DFT results

[PBE+D3(BJ)] HfSnS2Se2 (Pm): mean atomic volume = 23.9 Å^3/atom
[WC] orthorhombic NiGe (Pnma): mean atomic volume = 13.3 Å^3/atom; vs measured: volume 13.40 Å³/atom (diffraction)
[PET-MAD-S 1.6 (machine-learned potential)] SnSi5GeC5 (Pm): mean atomic volume = 12.7 Å^3/atom
[PBE] Ga2Al2C3 (R-3m): mean atomic volume = 12.2 Å^3/atom
[PBE] ordered Hf0.5Zr0.5 (P-6m2): mean atomic volume = 23.0 Å^3/atom
[RPBE] CsZnBr3 (P63/mmc): mean atomic volume = 35.2 Å^3/atom
[PBEsol] Zr2VN3 (P-3m1) (remark: doubtful): mean atomic volume = 10.7 Å^3/atom
[PBE+D3(BJ)] WMoTeSSe2 (Pm): mean atomic volume = 20.2 Å^3/atom